Calculated properties

trigonal K3NaSe2O8, +1.5% strain applied along the [1-100] axis by r²SCAN -> length of lattice vector a 5.899 Å, length of lattice vector c 7.466 Å, density 3.177 g/cm³, average nearest-neighbor distance 1.914 Å, minimum first-shell distance around Na 2.350 Å, largest Na–ligand distance in the first coordination shell 2.391 Å; vs experimental value: unstrained K3NaSe2O8 (P-3m1): a = 5.906, c = 7.552 Å (diffraction)
PbHgSe2, free-standing 2D crystal, -1.5% equibiaxial in-plane strain by LDA (remark: doubtful) -> electron affinity χ 5.0 eV
Mg2Cd2CaZnO6 in Cm by r²SCAN -> total (electronic + ionic) dielectric constant 8
Cu2ZnO4 in I41/amd, under biaxial strain of -1.5% in the (100) plane by GGA-PBEsol -> cell volume per atom 11 Å^3/atom
AlVGe2 in R3m by GGA-PBEsol -> Fermi velocity averaged over the Fermi surface 2.271 10⁵ m/s
Sc3InGa2N6 in P3m1, under biaxial strain of -3.6% in the (0001) plane by GGA-PBEsol (remark: doubtful) -> direction-averaged optical dielectric constant 9.560, mean long-wavelength refractive index 3.092
strontium subnitride in R-3m, uniaxial [0001] strain of +2.4%, laterally clamped by GGA-PBEsol (remark: without LO-TO splitting) -> highest optical phonon frequency at Γ 356 cm^-1
Sr3SnZr2O9 in Cmmm, at 12 GPa by revTPSS -> cell volume per atom 13 Å^3/atom
GeBiSbTe4 in P2/m by HSEsol -> theoretical bandgap energy 0.0 eV; vs experimental value: GeBiSbTe4 (trigonal, R-3m): band gap 0.2 eV
NiCuAl2 in P4/mmm by r²SCAN -> electronic density of states near the Fermi level (within about 0.2 eV) 0.211 states/eV per atom, Fermi velocity averaged over the Fermi surface 9.663 10⁵ m/s
BaNdV2O5 in P4/mmm by PET-OMat-S (machine-learned potential) -> C44 57.74 GPa, Poisson's ratio (Voigt–Reuss–Hill average) 0.291, isotropic aggregate VP 5.874 km/s, vt (polycrystal) 3.191 km/s, Debye temperature from elastic wave velocities 441.8 K
CdI2-type hafnium diselenide, at 2 GPa by PBE+D3(BJ) -> cell volume per atom 23 Å^3/atom
BiTaSe4 in Cm by PBE+D3(BJ) -> minimum first-shell distance around Se 2.508 Å, largest Se–ligand distance in the first coordination shell 2.912 Å
Ge2Sb2Se5 in Cm by PET-OMat-S (machine-learned potential) -> cell volume per atom 27 Å^3/atom
Ni6GeSi2 in P-62m by GGA-PBE -> electronic density of states near the Fermi level (within about 0.2 eV) 0.375 states/eV per atom
ScYAg6 in R-3m by SevenNet-l3i5 (machine-learned potential) -> softest optical mode frequency at q = 0 (negative if unstable) 30.25 cm^-1
Si7C6Ge in Imm2 by GGA-PBE -> enthalpy of formation -0.1 eV per atom
ordered Sn0.25Si0.75 in P-4m2 by LDA -> cell volume per atom 23 Å^3/atom
GaAl5P6 in Cm by GGA-PBEsol (remark: doubtful) -> average electron effective mass 0.32 m_0
HfSnGe2O8 in Cmm2, +2.4% biaxial strain in the (010) plane by GGA-PBEsol -> largest O–ligand distance in the first coordination shell 2.116 Å, εzz (z normal to the (010) plane) -0.696 %
CuCdVF6 in P-31c by PBE+U -> largest on-site spin moment 1.990 μ_B
YFe4Al8 in I4/mmm by GGA-PBE -> total magnetic moment per atom 0.4 μB/atom
PtCu2 in P-3m1, under biaxial strain of +1.5% in the (0001) plane by EAM (force field) -> strain energy per atom 4.593 meV atom⁻¹, mean in-plane normal stress in the tension-positive convention 3.832 GPa
fluorite-type nickel disilicide, under biaxial strain of +2% in the (111) plane by GGA-PBE -> electronic density of states near the Fermi level (within about 0.2 eV) 0.317 states/eV per atom, Fermi velocity averaged over the Fermi surface 6.751 10⁵ m/s, mean in-plane normal stress in the tension-positive convention 4.703 GPa
Co2NiSi6 in P-3m1, -2.4% biaxial strain in the (0001) plane by LDA -> electronic density of states near the Fermi level (within about 0.2 eV) 0.247 states/eV per atom
ordered Ge0.375Si0.625 in Cm by Tersoff (force field) -> cell volume per atom 22 Å^3/atom
BaPbZr2O6 in Amm2, at 3 GPa by GGA-PBEsol -> theoretical minimum direct energy gap 3.778 eV
Ga2ScAlO6 in P1, under biaxial strain of +1.5% in the (100) plane by r²SCAN -> theoretical bandgap energy 3.7 eV
YAlB2N4 in P3m1 by GGA-PBEsol -> theoretical bandgap energy 1.0 eV
α-mercuric iodide in P42/nmc, under biaxial strain of -2.4% in the (001) plane by PBE+D3(BJ) -> softest optical mode frequency at q = 0 (negative if unstable) 12.36 cm^-1
LuBi2FeO6 in R-3, at 20 GPa by GGA-PBEsol -> cell volume per atom 11 Å^3/atom
La2PbSnS6 in P21/c, -3.6% strain applied along the [100] axis by GGA-PBEsol -> largest Sn–ligand distance in the first coordination shell 2.808 Å, average Poisson strain 1.211 %